First-principles data

When Ge2VAsS5 (P3m1) (lattice fixed to that of Ge2VSbS5) is calculated with LDA, the max. atomic spin moment m_s is 1.905 μB.
We ran PBE on Zr4MoNi (F-43m) and found that its mean atomic volume is 20 Å^3/atom.
When NaScO2 (I4_1/amd) is calculated with PBEsol, the average electron effective mass is 0.74 m_0.
We ran HSE06@PBE on CsPbBr2I (Amm2) and found that its computed minimum direct energy gap is 1.867 eV.
We ran rev-vdW-DF2 on H2MnO2 (C2/m) and found that its magnetic moment is 0.0 μ_B/atom.
When trigonal Te (P3121) (+3% biaxial strain in the (0001) plane) is calculated with LDA, the lowest zone-center optical phonon frequency (negative if imaginary) is 82.21 cm⁻¹.
When Pb2ZrTiO6 (Imm2) is calculated with LDA, the mean atomic volume is 13 Å^3/atom.
We ran SevenNet-0 (machine-learned potential) on RuFe (R-3m) (remark: not the ground state) and found that its lowest zone-center optical phonon frequency (negative if imaginary) is 52.97 cm⁻¹.
We ran PBE on ZrNbN2 (P-6m2) (+3% isotropic strain within the (0001) plane) (remark: without LO-TO splitting) and found that its highest optical phonon frequency at Γ is 608 cm⁻¹.
In the lab, Pt (Fm-3m) shows a volume of 15.09 Å³/atom (diffraction). We ran PBE on Pt (Fm-3m) and found that its mean atomic volume is 16 Å^3/atom.
We ran optB86b-vdW on fluorite-type PtSn2 (Fm-3m) and found that its ΔE_f is -0.5 eV per atom.
When LiNbP3O10H (C2) (on the lattice of LiVP3O10H) is calculated with r2SCAN (remark: doubtful), the average DOS within approximately ±0.4 eV of the Fermi level is 0.432 states/eV per atom.
We ran PBE on LaPd2Si2 (I4/mmm) (lattice fixed to that of LaMn2Si2) and found that its bulk resistivity × MFP, c direction is 9.557 10⁻¹⁶ Ω m².
In experiments on unstrained Cu (Fm-3m), the volume is 11.81 Å³/atom (diffraction). When hcp Cu (+1% isotropic strain within the (0001) plane) is calculated with PBE, the mean atomic volume is 12 Å^3/atom.
When SnSi5 (C2/m) (+3% isotropic strain within the (100) plane) is calculated with LDA, the cell parameter a is 13.03 Å, the b is 4.065 Å, the unit cell dimension c is 11.53 Å, the mass density is 3.143 g/cm³, the mean nearest-neighbour (NN) spacing is 2.393 Å and the shortest Si–neighbor distance in the first coordination shell is 2.309 Å.
When HfTiSiGe (Pmma) is calculated with r2SCAN, the mean atomic volume is 17 Å^3/atom.